Computed values

GaTeI [Pnma]
functional: HSE
calculated band gap: 2.3 eV

Sb7P [#160]
functional: r²SCAN+D4
calculated band gap: 0.0 eV

ceria (CeO2) [#225]
functional: HSE
calculated band gap: 3.5 eV
experimental value: band gap 3.2 eV (bulk)

MgP2H4 [#122]
functional: HSE
calculated band gap: 4.3 eV

Hf5Pt2Cu3In3Sn2 [C2], start: r²SCAN
functional: GW (G₀W₀@r²SCAN)
calculated band gap: 0.3 eV

Be2SnGeP4 [#82]
functional: HSE
calculated band gap: 1.6 eV

Ti2Nb4N3Cl5F [P-1]
functional: r²SCAN+D4
calculated band gap: 0.0 eV

phenacite (Be2SiO4)
functional: DD-r²SCANH
calculated band gap: 10.1 eV
experimental value: band gap 8.5 eV (single crystal, 300 K, estimate from VUV reflection and luminescence excitation spectra)

Ti-In-Ga compound Ti6InGa [#51]
functional: r²SCAN
calculated band gap: 0.0 eV

AlTiO3F [P42/m]
functional: HSE
calculated band gap: 3.9 eV

La2Ta2O7I2 [#84]
functional: HSE
calculated band gap: 2.2 eV

actinium molybdenum sulfide Ac2Mo3S12 [#15]
functional: r²SCAN
calculated band gap: 1.0 eV